## Tl₂HgCdInTa₃O₁₄ (011̄) surface (space group P1̄)
r2SCAN+rVV10 results
remark: about 0.5 eV less on a face of like energy; a learned potential puts a cut that couldn't be used 0.10 J/m² lower
semilocal electron affinity: 6.56 eV
semilocal ionisation energy: 7.70 eV

## PbCu7W8O32 (space group C2)
r2SCAN+U results
bulk modulus: 132 GPa

## CdZnSi₂As₄ (space group I4̄)
G₀W₀@r2SCAN (with r2SCAN's spin-orbit coupling added) results
calculated least direct gap by G0W0 with spin-orbit coupling: 1.80 eV
calculated excess of the least direct gap over the band gap by G0W0 with spin-orbit coupling: 0.00 eV

## Ru₅Al₃ (110) surface (space group Im3̄m), slab: large
r2SCAN results
adsorption energy of F by r2SCAN: -1.06 eV

## TaNi₅ (space group F4̄3m)
r2SCAN results
volume: 11.6 Å³/atom

## AcVO₄ (space group P2₁/c)
HSE06 results
calculated band gap: 5.29 eV

## V5Al17 (space group I4/mmm)
r2SCAN results
mean surface energy of the equilibrium shape: 1.62 J/m²
flatness of the equilibrium shape: 1.3
elongation of the equilibrium shape: 1
sphericity of the equilibrium shape: 0.91
formation energy of a 5 nm particle: -0.073 eV per atom

## Li₇MgBi (space group P3m1)
r2SCAN+rVV10 results
shear modulus: 19 GPa
Young's modulus: 44 GPa

## Ti₅V₄C₆ (132̄) surface (space group P2₁/m)
r2SCAN results
work function: 4.05 eV

## CaPdCu4 (space group F-43m)
r2SCAN results
density: 7.72 g/cm³
energy above competing phases: 42 meV/atom
cohesive energy: 3.83 eV/atom
states at Fermi level: 0.26 per eV per atom

## 3R beta-copper(I) thiocyanate
r2SCAN results
formation energy: 0.14 eV/atom

## Na₃SeS₂ (112̄2) surface (space group P6̄2m)
r2SCAN+rVV10 results
surface energy: 0.41 J/m2

## Heusler Pd₂HfAl (space group Fm3̄m)
r2SCAN results
density: 10.67 g/cm³
energy above competing phases: -2 meV/atom
cohesive energy: 5.37 eV/atom
states at Fermi level: 0.55 per eV per atom

## Tl₄Hf₅O₁₂ (space group P3̄)
r2SCAN+rVV10 results
shear modulus: 30 GPa
Young's modulus: 79 GPa

## Cu₅Al₅GeO₁₂ (space group P2/m)
r2SCAN+U+rVV10 results
shear modulus: 70 GPa
Young's modulus: 185 GPa

## BN (space group R3m)
r2SCAN results
shear modulus: 404 GPa
experimental value: BN (zincblende, F-43m): shear modulus 410 GPa (ceramic, resonance ultrasound spectroscopy with micromechanics correction)

## Pb₃Bi₄Te₆ (space group R3̄m)
r2SCAN+rVV10 results
density: 8.23 g/cm³
energy above competing phases: 8 meV/atom
cohesive energy: 2.98 eV/atom
states at Fermi level: 0.02 per eV per atom

## Na3Pr2YO6 (space group Fddd)
HSE06 results
remark: 4f levels left out
calculated band gap: 5.25 eV

## Lu₂CrO₆ (space group C2/c)
HSE06 results
calculated band gap: 2.97 eV

## gallium antimonate (GaSbO₄) (space group I4₁md), (110) slab
r2SCAN results
surface energy: 1.34 J/m2

## NbFeRuAl (space group F4̄3m)
r2SCAN results
formation energy: -0.46 eV/atom

## trippkeite (copper(II) metaarsenite)
r2SCAN+U+rVV10 results
density: 4.58 g/cm³
energy above competing phases: -6 meV/atom
experimental value: density 4.49 g/cm³ (trippkeite, single crystal)

## FeCoP (space group Pnma)
r2SCAN results
bulk modulus: 192 GPa

## Hf₆TiN₈ (space group P1̄)
r2SCAN results
volume: 11.9 Å³/atom

## Gd₇Cu₁₆ZnO₃₂ (space group P1)
HSE06 results
density: 7.25 g/cm³
energy above competing phases: 39 meV/atom

## IrAsTe (space group P2₁3), interstitial H (Hᵢ)
r2SCAN+rVV10, against HSE06's band edges results
defect's donor level, below the conduction-band bottom: 0.07 eV
defect's acceptor level, above the valence-band top: 1.38 eV
defect's deepest level, from the nearer band edge: 0.07 eV
formation energy of interstitial H⁺ at the valence-band top: 0.66 eV

## W8Al (space group I4/mmm)
r2SCAN results
density: 17.53 g/cm³
energy above competing phases: 62 meV/atom
cohesive energy: 7.46 eV/atom
states at Fermi level: 0.54 per eV per atom

## Mg₃Te₂Se (space group Cc)
HSEsol results
volume: 30.5 Å³/atom

## MnNi2Ga3 (space group P-3m1)
r2SCAN results
volume: 12.8 Å³/atom

## Pd3AsS5 (space group P21/c)
r2SCAN results
formation energy: -0.32 eV/atom

## Li₂ZnGaAlS₅ (space group P2₁)
HSE06 results
calculated band gap: 4.10 eV

## La₃YSi₄O₁₃ (space group P1̄)
r2SCAN results
shear modulus: 52 GPa
Young's modulus: 138 GPa